DFT results

DFT-HSE06 run on kesterite Cu2BeSnS4 finished: computed band gap = 1.74 eV
DFT-HSE06 run on monoclinic Nd2O2(O2) in C2/m (remark: 4f levels left out) finished: computed band gap = 5.27 eV
DFT-HSE06 run on Na2UTe2O10 in C2/m finished: computed band gap = 3.97 eV
DFT-HSE06 run on triclinic AgBiP2S6 in P-1 finished: computed band gap = 1.91 eV; vs experiment: band gap = 1.7 eV (powder, 295 K, diffuse reflectance)
DFT-r2SCAN run on hexagonal Hf2BiN in P63/mmc finished: computed band gap = 0.00 eV
DFT-HSE06 run on monoclinic MnGe2Se4 in P21/m finished: computed band gap = 1.02 eV
HSE06+D3 run on trigonal PbHgB4C16N16 in P-3m1 finished: computed band gap = 5.96 eV
r2SCAN+rVV10 run on tetragonal Sc3Rh5B2 in P4/mbm finished: computed band gap = 0.00 eV